First-principles data

## ferroelectric potassium dihydrogen phosphate
PBEsol results
cell volume per atom: 12.0 Å^3/atom
expt.: volume 11.85 Å³/atom (diffraction)

## W3C in Pnma
PET-OMat-S (machine-learned potential) results
cell volume per atom: 13.2 Å^3/atom

## Li₃AgI₄ in Pc, #7
PBEsol results
cell volume per atom: 32.1 Å^3/atom

## LuNdO2 in R-3m
PBEsol results
cell volume per atom: 13.8 Å^3/atom

## BaSr₃Pt₄Te₄ in C2/m, #12, -0.5% [010] uniaxial strain
HISS results
cell volume per atom: 26.9 Å^3/atom

## GdF3 in P63/mmc
r2SCAN results
cell volume per atom: 12.1 Å^3/atom

## Fe₅B₂ in Cmmm, #65
rVV10 results
cell volume per atom: 9.7 Å^3/atom

## Hg₂PbSiP₄ in I4̄, #82
r2SCAN results
cell volume per atom: 24.0 Å^3/atom

## Cs₂Pb₂AsP in R3m, #160
PBEsol results
cell volume per atom: 35.6 Å^3/atom

## La2RhPdB2N2 in C222
r2SCAN+D3(BJ)-ATM results
cell volume per atom: 14.1 Å^3/atom

## Ti₇Co in Pm3̄, #200
r2SCAN results
cell volume per atom: 15.9 Å^3/atom

## ordered Ga₄.₅In₁.₅N in P3̄m1, #164
HSE06 results
cell volume per atom: 18.6 Å^3/atom

## MnZn₂ in P4/mmm, #123
PBEsol results
remark: not the ground state
cell volume per atom: 16.1 Å^3/atom

## ordered In₀.₂₅Sc₀.₇₅N in R3m, #160, biaxial ε∥ = +3.6%, (0001) plane
PBEsol results
cell volume per atom: 15.1 Å^3/atom

## BaPbTaNbO₆ in F4̄3m, #216
PBEsol results
cell volume per atom: 13.4 Å^3/atom

## FeCoPt₂Ni₂ in P6̄m2, #187, P = 4 GPa
SevenNet-l3i5 (machine-learned potential) results
cell volume per atom: 12.5 Å^3/atom

## cubic Na3SbSe4 in I-43m
CHGNet 0.3.0 (machine-learned potential) results
cell volume per atom: 27.1 Å^3/atom
expt.: volume 26.38 Å³/atom (diffraction)

## CaMg6Lu in P-6m2
r2SCAN results
cell volume per atom: 25.3 Å^3/atom

## CuPdAu₇ in P3̄1m, #162
r2SCAN results
cell volume per atom: 16.7 Å^3/atom

## Ta₂Al₃ in Cmcm, #63, P = 10 GPa
PET-OMat-S (machine-learned potential) results
cell volume per atom: 15.5 Å^3/atom

## epsilon-dititanium nitride in P4₂/mnm, #136, biaxial ε∥ = -2.4%, (100) plane
PBEsol results
cell volume per atom: 11.7 Å^3/atom
expt.: unstrained Ti2N (P42/mnm): volume 12.37 Å³/atom (diffraction)

## Nb₆GaGe in Pm3̄, #200
PET-MAD-S 1.6 (machine-learned potential) results
cell volume per atom: 17.3 Å^3/atom

## Sr3MnN3 in Cmcm
r2SCAN results
cell volume per atom: 18.0 Å^3/atom

## Sr₂AuAsO₆ in C2/m, #12
r2SCAN results
cell volume per atom: 13.2 Å^3/atom